Simulation summary

According to DFT (PBE), CoCu3 in Cmmm (+2% strain applied along the [100] axis) has a calculated energy gap of 0.00 eV.
At the DFT (r2SCAN) level, SrPtAs in P63/mmc (-1.2% strain applied along the [1-100] axis) shows a calculated energy gap of 0.00 eV. As measured, unstrained SrPtAs (P63/mmc) has a band gap of 0 eV (a metal, no gap).
According to PBE0@PBE, ordered GaTe0.25Se0.75 in P3m1 (under uniaxial strain of +2.4% in the [11-20] direction, other dimensions fixed) has a calculated energy gap of 1.59 eV.
At the WC level, Li2Si2O5 in Ccc2 shows a calculated energy gap of 5.31 eV.
At the HSEsol level, baddeleyite titania shows a calculated energy gap of 3.66 eV. When TiO2 (anatase, I41/amd) is measured, the band gap is 3.2 eV.
At the PBE0@PBE level, MgGaAlO4 in Imma shows a calculated energy gap of 6.44 eV.
According to DFT (PBEsol), La4MnFe3Si4 in P-4m2 (+4.5% (110) biaxial strain, out-of-plane dimension fixed) has a calculated energy gap of 0.00 eV.
At the GW (G0W0 from PBE) level, 3C-silicon carbide shows a calculated energy gap of 2.22 eV. Experiment gives it a band gap of 2.23 eV (3C, 300 K).
At the HSE06@PBE level, CaMgGe in F-43m (biaxial ε∥ = -3%, (111) plane) shows a calculated energy gap of 1.05 eV.
According to DFT (PBEsol), Sn3Ge3Si2 in P3m1 (+1% biaxial strain in the (11-20) plane) has a calculated energy gap of 0.00 eV.
At the DFT (r2SCAN) level, Sc2ZnSn in P4/mmm shows a calculated energy gap of 0.00 eV.
At the hybrid DFT (HSE06) level, CaSrFeBiO6 in F-43m (P = 4 GPa) shows a calculated energy gap of 0.00 eV.